DFT results

Within GGA-PBEsol, ordered Hf0.25Zr0.75C (space group Pm-3m) (ε_biax = -1.2% in the (110) plane) is found to have a density of states within about 0.2 eV of the Fermi energy of 0.145 states/eV per atom, a strain energy E_s of 6.100 meV/atom and a mean in-plane stress (negative in compression) of -6.597 GPa.

Within DFT-LDA, RbW2O6 (space group Fd-3m) (+0.8% biaxial strain in the (001) plane) is found to have a strain energy E_s of 1.073 meV/atom and a mean in-plane stress (negative in compression) of 1.909 GPa.

ScGa2AlO6 (space group R3) was studied in GGA-PBE, where its elastic constant C33 equals 296.1 GPa, its elastic constant C44 equals 77.57 GPa, its Voigt-Reuss-Hill Poisson ratio ν_VRH equals 0.301, its longitudinal sound speed in the polycrystalline material equals 7.826 km s⁻¹, its polycrystalline shear wave velocity equals 4.176 km s⁻¹ and its Debye temperature from elastic wave velocities equals 640.7 K.

ordered Hf1.5Ti1.5C2 (space group P3m1) was studied in TPSS, where its density of states within about 0.2 eV of the Fermi energy equals 0.395 states/eV per atom.

Within r²SCAN, ZrSi3O8 (space group C2/m) is found to have an electron band mass of 1.30 m_0.

Within r²SCAN, Pb2ZrSnO6 (space group R3m) is found to have a volume per atom of 14.2 Å^3/atom.

ordered Hf0.5Ti0.5Se2 (space group I41/amd) was studied in GGA-PBEsol, where its formation enthalpy equals -0.91 eV per atom.

Within r²SCAN, ordered Si0.5Sn0.5 (space group F-43m) (remark: without LO-TO splitting) is found to have a highest Γ-point phonon frequency of 349 1/cm.

Ga2AlAs3 (space group P3m1) (ε_biax = +1.5% in the (0001) plane) was studied in GGA-PBEsol, where its out-of-plane strain normal to (0001) equals -0.752 %.

Hf5TaCN5 (space group P3m1) (at 8 GPa) was studied in r²SCAN, where its volume per atom equals 11.3 Å^3/atom.

LuFe2O4 (space group C2/m) (ε_biax = -1% in the (001) plane) was studied in GGA-PBE, where its maximum spin magnetic moment on a single atom equals 3.579 μB, its strain energy E_s equals 2.002 meV/atom and its mean in-plane stress (negative in compression) equals -2.181 GPa.

ordered Sr0.5Ba0.5ZrO3 (space group P4/mmm) (shear strain of +2.25% between the [001] and [100] directions) was studied in GGA-PBEsol, where its average nearest-neighbor distance ⟨d_NN⟩ equals 2.239 angstrom, its d_min(Sr–first shell) equals 2.853 angstrom and its first-shell Sr bond distance (max.) equals 2.953 angstrom.

YIn2AlN4 (space group P2/m) was studied in r²SCAN+rVV10, where its volume per atom equals 12.1 Å^3/atom.

L12 PdCu3 (space group Pm-3m) (ε_biax = +1% in the (111) plane) was studied in r²SCAN, where its density of states within about 0.2 eV of the Fermi energy equals 0.344 states/eV per atom, its avg. Fermi velocity v_F equals 6.882 10⁵ m/s, its strain energy E_s equals 2.361 meV/atom and its mean in-plane stress (negative in compression) equals 2.829 GPa.

Within GGA-PBE, ordered Hf0.5Zr0.5TaO4 (space group Pmmm) is found to have a density of states within about 0.4 eV of the Fermi energy of 0.377 states/eV per atom.

ScIn3O6 (space group R3) was studied in GGA-PBE, where its unit-cell parameter a equals 5.523 angstrom, its c-axis lattice parameter equals 14.71 angstrom, its crystallographic density D_x equals 6.222 g/cc and its average nearest-neighbor distance ⟨d_NN⟩ equals 2.127 angstrom.

In6AlAs7 (space group I-4m2) (-4.5% uniaxial strain along [110], other dimensions held) was studied in SevenNet-0 (machine-learned potential), where its strain energy E_s equals 12.17 meV/atom and its stress along the uniaxial loading direction (positive for tension) equals -3.011 GPa.

wurtzite MgO (space group P63mc) (uniaxially strained by -2.4% along [1-100]) was studied in GGA-PBE, where its volume per atom equals 12.1 Å^3/atom. Experiment gives unstrained MgO (Fm-3m) a volume of 9.44 Å³/atom (diffraction).

Within LAK, Ti2CdN2 (space group P4mm) is found to have a formation enthalpy of -0.90 eV per atom.

Fe4Ni (space group Fmmm) (+2% biaxial strain in the (001) plane) was studied in r²SCAN, where its magnetic moment equals 2.26 μB/atom. In experiments on unstrained Fe0.8Ni0.2 (alloy), the saturation moment per atom is 2.22 μB.

InNi2BiSb2 (space group R3m) was studied in GGA-PBE, where its theoretical energy gap equals 0.00 eV.

Within GGA-PBE, MnFe2Pt (space group Pmm2) (uniaxially strained by -3% along [010]) is found to have a volume per atom of 13.4 Å^3/atom.

Within SevenNet-l3i5 (machine-learned potential), cubic GaAs (remark: without LO-TO splitting) is found to have a highest Γ-point phonon frequency of 213 1/cm. As measured, it has a highest zone-centre phonon of 269.1 cm⁻¹ (polycrystal, 295 K, micro-Raman).

Within GW (G₀W₀@PBEsol), rutile TiO2 (space group P42/mnm) (ε_biax = +1% in the (001) plane) is found to have a theoretical lowest direct bandgap of 3.392 eV. Measurements on unstrained TiO2 (rutile, P42/mnm) find a smallest direct gap of 3.2 eV.